LiSe2 (P21/c) was studied in PBEsol, where its lowest optical phonon frequency at Γ (imaginary shown as negative) equals -73.20 cm-1.
Within r2SCAN, IrTa (#123) (+1% uniaxial strain along [100]) (remark: without LO-TO splitting) is found to have a highest optical phonon frequency at Γ of 175 cm-1.
Within HISS, In2AuTi (#123) is found to have an atomic volume of 18.9 A^3/atom.
Within r2SCAN+D3(BJ)-ATM, AgAlS2 (silver thioaluminate) (#115) is found to have an atomic volume of 20.9 A^3/atom. Measurements on AgAlS2 (P3m1) find a volume of 18.14 Å³/atom (diffraction).
Zr2AgZn6 (P6/mmm) was studied in PBEsol, where its intrinsic resistivity at 300 K equals 28.8 μΩ cm.
Within HSE06, AgMnInS3 (P1) is found to have a computed Eg of 1.73 eV.
RbGeSbBr6 (#149) (+1% uniaxial strain along [0001]) was studied in SevenNet-l3i5 (machine-learned potential), where its atomic volume equals 40.4 A^3/atom.
Within PBEsol, Nb5TaS6 (#162) (+1% biaxial strain in the (0001) plane) is found to have an atomic volume of 15.3 A^3/atom.
In4SbP3 (#8) was studied in TASK, where its computed direct gap Eg,dir equals 0.669 eV.
Mo5Ta (#164) was studied in EAM (force field), where its G_Hill equals 114.1 GPa, its Young's modulus (Voigt–Reuss–Hill average) equals 298.4 GPa, its c11 equals 408.1 GPa, its c12 equals 181.4 GPa, its c13 equals 184.7 GPa and its c33 equals 406.0 GPa.
Within r2SCAN+D3(BJ), MgCaAsCl (#166) is found to have an atomic volume of 24.2 A^3/atom.
Within PBEsol, In3Rh2La3 (#189) is found to have a computed Eg of 0.00 eV.
Within r2SCAN+D3(BJ), ZrS2 (zirconium disulphide) (#186) (+3% uniaxial strain along [11-20]) is found to have a computed Eg of 1.29 eV. Experimentally, unstrained ZrS2 (C6, P-3m1) has a band gap of 1.68 eV (indirect).
Within HSE06, Sn3SiO8 (P3) is found to have a formation enthalpy of -1.69 eV atom⁻¹.
Within SevenNet-0 (machine-learned potential), Y6CN2O3 (C2/m) is found to have an atomic volume of 14.8 A^3/atom.
Within MACE-MPA-0 (machine-learned potential), AlTiHf2 (#123) is found to have a c44 of 94.89 GPa, a ν (Hill average) of 0.316, an aggregate compressional wave velocity VP of 4.669 km/s, a transverse sound velocity vt of the polycrystalline aggregate of 2.422 km/s and a Debye temperature from elastic wave velocities of 301.6 K.
RbCsTeF6 (#143) (-0.5% biaxial strain in the (0001) plane) was studied in vdW-DF3-opt1 (remark: doubtful: it relaxed to a cell whose proportions differ from the given one's by over 8%), where its strain energy equals 0.021 meV/atom and its mean in-plane stress σ∥ (positive = tensile) equals -0.074 GPa.
Within HSE06, Pt4Ge4Te3S (#146) (remark: doubtful: it includes the strain energy of another functional's geometry) is found to have a PtGeTe–PtGeS mixing energy (P213 endmembers as reference) of 47.31 meV/atom.
Within PBEsol+D3(BJ), MgBaTeSe (#6) is found to have a directionally averaged hole effective mass (harmonic mean) of 0.288 mₑ and a BaMgTe2–BaMgSe2 mixing energy (R3m endmembers as reference) of 29.03 meV/atom.
Within MACE-MPA-0 (machine-learned potential), SnGeMnTe4 (#8) is found to have a G_Hill of 9.94 GPa, a Young's modulus (Voigt–Reuss–Hill average) of 26.95 GPa, a maximum phonon frequency at Γ (simulation cell) of 173.5 cm-1, a Sn2MnTe4–Ge2MnTe4 mixing energy (C2/m endmembers as reference) of 9.066 meV/atom, a ν (Hill average) of 0.356 and an aggregate compressional wave velocity VP of 2.690 km/s.
Within optB88-vdW, PtTa (#129) (-1.5% biaxial strain in the (100) plane) is found to have a density of states within about 0.2 eV of the Fermi energy of 0.485 states/eV per atom, a mean Fermi speed of 5.455 10⁵ m/s, a strain energy of 5.067 meV/atom and a mean in-plane stress σ∥ (positive = tensile) of -3.186 GPa.
Within PBEsol, In4Cu2SbAsTe4 (#21) is found to have a formation enthalpy of -0.18 eV atom⁻¹.
Within SevenNet-0 (machine-learned potential), Rh2Re (#63) (-1% biaxial strain in the (010) plane) (remark: without LO-TO splitting) is found to have a highest optical phonon frequency at Γ of 188 cm-1.
AlTaTi2C2 (#156) was studied in PBEsol, where its density of states within about 0.4 eV of the Fermi energy equals 0.325 states/eV per atom, its G_Hill equals 136.9 GPa, its Young's modulus (Voigt–Reuss–Hill average) equals 329.3 GPa, its c11 equals 374.4 GPa, its c12 equals 94.09 GPa and its c13 equals 103.0 GPa.